Computed values

| Formula | Space group | Theory | Result | experiment |
|---|---|---|---|---|
| Pd3CaRb2F12 | P-1 | DFT-HSE06 | calculated E_g^dir 2.70 eV | - |
| CoBaF4 | I4/mcm | DFT-HSE06 | calculated E_g^dir 4.79 eV | - |
| Rb2NaNiF6 | I4/mmm | DFT-HSE06 | calculated E_g^dir 3.10 eV | - |
| CuZn2AlTe4 | I-42m | GW (G0W0 from r2SCAN) | calculated E_g^dir 2.48 eV; calculated band gap with SOC 2.30 eV; calculated direct band gap with SOC 2.30 eV | - |
| Pa2LiRbTe5 | I4/mcm | DFT-HSE06 | calculated E_g^dir 0.20 eV | - |
| Cu2GaAlSe4 | I-42m | GW (G0W0 from r2SCAN) | calculated E_g^dir 1.45 eV; calculated band gap with SOC 1.42 eV; calculated direct band gap with SOC 1.42 eV | CuAl0.5Ga0.5Se2 (alloy): band gap 2.21 eV (single crystal, 10 K, from A exciton series, wavelength-modulated reflectivity) |
| NaAuPaTe3 | P21/m | DFT-HSE06 | calculated E_g^dir 0.81 eV | - |
| Pu3LaCs2O12 | C2/m | DFT-r2SCAN | calculated E_g^dir 0.99 eV; calculated band gap with SOC 0.81 eV | - |
| Cu2BaGeS4 | P3_121 | GW (G0W0 from r2SCAN) | calculated E_g^dir 2.41 eV; calculated band gap with SOC 2.39 eV; calculated direct band gap with SOC 2.39 eV | band gap 2.49 eV (UV-vis diffuse reflectance) |
| kesterite ZnCu2SiSe4 | - | GW (G0W0 from r2SCAN) | calculated E_g^dir 1.96 eV; calculated band gap with SOC 1.93 eV; calculated direct band gap with SOC 1.93 eV | ZnCu2SiSe4 (wurtz-stannite, Pmn21): smallest direct gap 2.35 eV (300 K), band gap 2.2 eV (300 K, indirect) |
| HgCu2SiTe3S | Cm | GW (G0W0 from HSE06) | calculated E_g^dir 1.11 eV; calculated band gap with SOC 0.97 eV; calculated direct band gap with SOC 1.05 eV | - |
| MnRbH2Cl8 | P-1 | DFT-HSE06 | calculated E_g^dir 1.30 eV | - |
| YNb6Cl18 | R-3 | DFT-HSE06 | calculated E_g^dir 0.73 eV | - |
| CsLaFeS3 | P21/m | DFT-HSE06 | calculated E_g^dir 2.37 eV | - |
| Cs8Au3Cl4 | C2/m | DFT-HSE06 | calculated E_g^dir 0.48 eV | - |
| PtGeSe | Pca2_1 | GW (G0W0 from r2SCAN) | calculated E_g^dir 1.39 eV; calculated band gap with SOC 0.79 eV; calculated direct band gap with SOC 1.32 eV | - |